Calculated properties

Calculations on SnCo₃Fe₂ in #164 (on the lattice of Fe2Co3Ge) with rSCAN yield a magnetization M of 1.79 μB per atom.
With DFT-PBEsol, we obtain for Ba2MgTeO6 in Fm-3m a static dielectric constant of 15.2.
Calculations on LiI in #164 (+0.5% uniaxial strain along [1-100]) with r²SCAN+D3(BJ) yield a computed band-gap energy of 4.81 eV. When unstrained LiI (Fm-3m) is measured, the band gap is 5.9 eV.
With MACE-MPA-0 (machine-learned potential), we obtain for Hg₂Pb₂STe₃ in #160 a V/N of 39.5 A^3/atom.
With r²SCAN+D3(BJ), we obtain for Hf4N2AsTe in P-6m2 an enthalpy of formation of -1.31 eV/atom.
With optB88-vdW, we obtain for Sn2Ge3SiN8 in R3m (remark: doubtful) a hole effective mass mh* harmonically averaged over directions of 0.744 m_0.
Calculations on BaCaBeSb2 in Cmc21 (+1.6% biaxial strain in the (100) plane) with PET-OMat-S (machine-learned potential) yield a strain energy per atom of 2.960 meV atom⁻¹ and a mean in-plane normal stress in the tension-positive convention of 0.979 GPa.
Calculations on InLuOSe₂ in #129 with DFT-r2SCAN yield a single-crystal elastic constant C33 of 119.2 GPa, a single-crystal elastic constant C44 of 20.91 GPa, a polycrystalline Poisson's ratio ν (Hill average) of 0.320, a longitudinal wave speed cL in a polycrystal of 4.111 km s⁻¹, an aggregate shear-wave velocity VS of 2.116 km s⁻¹ and a θD^el of 257.2 K.
With revPBE0, we obtain for CaF₂ in #225 a computed Eg^dir of 10.73 eV. Experiment gives CaF2 (Fm-3m) a smallest direct gap of 11.7 eV (fluorite, single crystal, Γ15-Γ1 interband transition, above exciton peak, reflection spectra).
With DFT (LDA), we obtain for CuV₃ in #223 (remark: doubtful) a B0 of 211 GPa.
With DFT-PBEsol, we obtain for Sn₄SiGe₅ in #160 (at 0.5 GPa) (remark: without LO-TO splitting) a top zone-centre optical mode of 359 cm⁻¹.
Calculations on CuCo₃ in #123 with MS2 yield a magnetization M of 1.27 μB per atom.
With revTPSS, we obtain for BeCdHg2Te4 in P-42m a conduction-band effective mass of 0.06 m_0.
Calculations on GaN in #136 (at 4 GPa) with DFT-PBEsol (remark: without LO-TO splitting) yield a top zone-centre optical mode of 749 cm⁻¹. In experiments on GaN (F-43m) at ambient pressure, the highest zone-centre phonon is 552 cm⁻¹.
Calculations on VNbMoP3 in R3 with SevenNet-0 (machine-learned potential) yield a V/N of 14.7 A^3/atom.
Calculations on ZnCd₂SeTe₂ in #8 with PET-MAD-S 1.6 (machine-learned potential) yield a shear modulus (VRH average) of 17.05 GPa, an E_VRH of 45.24 GPa, a polycrystalline Poisson's ratio ν (Hill average) of 0.327, a longitudinal wave speed cL in a polycrystal of 3.431 km s⁻¹, an aggregate shear-wave velocity VS of 1.740 km s⁻¹ and a θD^el of 185.5 K.